YbCo₂Ge₂ in I4/mmm was studied in GGA-PBEsol (remark: doubtful: it relaxed to a cell whose proportions differ from the given one's by over 8%), where its cell volume per atom equals 15 Å3/atom. Cs₂Rb₂K₃NaS₄ in Fmm2 was studied in r²SCAN, where its cell volume per atom equals 34 Å3/atom. Within revTPSS, TiPd in P4/nmm is found to have a cell volume per atom of 15 Å3/atom. Measurements on TiPd (Pm-3m) find a volume of 16.08 Å³/atom (diffraction). Within rVV10, MnFeTe₂ in P4̄m2 (remark: doubtful: the cells may be in different spin or electronic states, so their differences needn't come from the stated change) is found to have a cell volume per atom of 23 Å3/atom. Ga₃GeCN₃ in Pm was studied in r²SCAN, where its cell volume per atom equals 12 Å3/atom. Within PET-OMAD-S (machine-learned potential), Al in R-3m is found to have a cell volume per atom of 23 Å3/atom. Experiment gives Al (Fm-3m) a volume of 16.60 Å³/atom (diffraction). Ag₃Al₂GaSe₆ in C2 was studied in SevenNet-0 (machine-learned potential), where its cell volume per atom equals 26 Å3/atom. Within mBEEF, Cd₂Ni₃Si in R3̄m is found to have a cell volume per atom of 14 Å3/atom.